compound & symmetry & case & experimental value & method & remark & result \\
\hline
hexagonal CsMnI$_{3}$ & P6$_{3}$/mmc & neutral V$_{Mn}$, 30-atom simulation cell & - & PBEsol & - & total spin moment per cell 3.002 μ_B; maximum site-projected spin moment 4.538 μ_B \\
TiAl$_{2}$ & - & (001)-oriented film, thickness ~12 Å, Ga replacing the outermost Al atoms & - & LDA & - & work function φ 4.4 eV \\
γ-Y$_{2}$Si$_{2}$O$_{7}$ & - & (010) surface, film 16.2 angstroms in thickness & - & r2SCAN & - & γ$_{surf}$ 1.2 J/m² \\
monoclinic Si$_{3}$GeC$_{2}$O$_{4}$ & C2 & nanosheet, 2-layer & - & MACE-MPA-0+D3(BJ) (machine-learned potential) & - & cleavage energy 0.5 J/m² \\
Y3Sc2InN6 & Cm & - & - & PET-OMAD-S+D3(BJ) (machine-learned potential) & - & compression modulus 178 GPa \\
rhombohedral TiSn$_{3}$S$_{4}$Se$_{4}$ & R3m & - & - & PET-OMat-S (machine-learned potential) & - & compression modulus 36 GPa \\
MgSiO$_{3}$ ilmenite & - & (10-11) surface, film 7.9 angstroms in thickness & bulk MgSiO3 (enstatite, Pbca): band gap = 8.8 eV (300 K, normal-incidence specular reflectance) & r²SCAN+rVV10 & - & theoretical direct band gap 3.707 eV \\
baddeleyite-type TiO$_{2}$ & - & (001) surface, film 10.0 angstroms in thickness & TiO2 (P42/mnm): ionisation energy = 7.36 eV (single crystal, (001) face, photoelectron spectroscopy) & r2SCAN & - & ionisation energy 8.0 eV \\
TiCoSi & P31m & As substituting for Si (next to 3 Co and 6 Ti), 1 in 9 & - & SevenNet-l3i5 (machine-learned potential) & - & ΔE$_{sub}$ 0.0 eV \\
rhombohedral Li$_{4}$Au$_{2}$GaPb & R3m & Sn$_{Pb}$, sublattice concentration 1/4 & - & PBE & - & average DOS within approximately ±0.4 eV of the Fermi level 0.285 states/eV per atom \\
orthorhombic LaMnSi$_{2}$ & Cmcm & (001) surface, film 4.0 angstroms in thickness & - & r²SCAN+rVV10 & doubtful: it includes the strain energy of another functional's geometry & γ$_{surf}$ 1.5 J/m² \\
Ag & Fm-3m & (111) surface, 7.2 Å film & Ag (Fm-3m): mean surface energy = 1.12 J/m² (solid at melting point) & PET-OMat-S (machine-learned potential) & - & γ$_{surf}$ 0.7 J/m² \\